GGA-PBEsol run on HfGe in Fm-3m finished: formation enthalpy = -0.64 eV atom⁻¹
GGA-PBEsol run on WVTe4, isolated sheet, keeping the WMoTe4 lattice finished: work function = 4.90 eV
GGA-PBE run on In5BN3P3 in Cm, No. 8 finished: formation enthalpy = 0.22 eV atom⁻¹
SevenNet-0 (machine-learned potential) run on InTiCN in P4/mmm, No. 123 (remark: doubtful: it relaxed to a cell whose proportions differ from the given one's by over 8%) finished: lowest ω_opt(Γ) (< 0 if imaginary) = -258.8 cm-1
GGA-PBEsol run on CuMnVF6 in P42nm, No. 102 finished: net magnetic moment μ = 0.78 μB per atom
GGA-PBE run on Ag4CuAl5 in P-6m2, No. 187 finished: DOS within ~0.2 eV of E_F = 0.235 states/eV per atom
PBEsol+D3(BJ) run on In2AlP3 in P3m1 (remark: doubtful: it includes the strain energy of another functional's geometry) finished: formation enthalpy = -0.25 eV atom⁻¹
PET-MAD-S 1.6 (machine-learned potential) run on LiZnAlF6 in P312, No. 149 finished: isotropic shear modulus μ (Hill approximation) = 49.94 GPa, polycrystalline Young's modulus (Hill) = 128.2 GPa, stiffness matrix element C11 = 165.8 GPa, stiffness matrix element C12 = 65.85 GPa, stiffness matrix element C13 = 67.82 GPa, stiffness matrix element C33 = 152.3 GPa
GGA-PBEsol run on BaSrRu2O6 in Imm2 (remark: doubtful) finished: largest single-site spin moment (m_max) = 1.140 μB
r²SCAN run on ReFe2Si in Fm-3m, No. 225, keeping the MnFe2Si lattice finished: DOS within ~0.2 eV of E_F = 0.534 states/eV per atom, average electron speed at the Fermi level = 3.666 10⁵ m/s, DOS spin polarization near E_F = 76.51 %, largest single-site spin moment (m_max) = 1.281 μB
GW (G₀W₀@PBE) run on Cs2TiCl6 in Fm-3m finished: computed band gap = 4.98 eV; vs experimental value: Cs2TiCl6 (Fm-3m): optical gap 2.54 eV (film, optical absorption onset)
rigid-ion Morse (force field) run on Ba2SrTi3O9 in Cm, No. 8, under biaxial strain of +1% in the (001) plane (remark: doubtful) finished: atomic volume = 12.8 Å3/atom
GFN1-xTB (tight binding) run on ordered MoS1.25Se0.75 in Pm, No. 6, Pm site ordering, fraction of unlike pairs = 55% (remark: doubtful: it relaxed to a cell whose proportions differ from the given one's by over 8%) finished: atomic volume = 18.7 Å3/atom
GGA-PBE run on spinel Ge3N4 finished: atomic volume = 10.4 Å3/atom
optB88-vdW run on FeCo3 in Pm-3m finished: DOS within ~0.2 eV of E_F = 1.105 states/eV per atom, DOS spin polarization near E_F = -60.21 %, isotropic shear modulus μ (Hill approximation) = 86.85 GPa, polycrystalline Young's modulus (Hill) = 228.6 GPa, stiffness matrix element C11 = 272.8 GPa, stiffness matrix element C12 = 174.5 GPa
rSCAN run on ScBiFe2O6 in R3, No. 146 (remark: doubtful) finished: average electron effective mass = 8.94 m0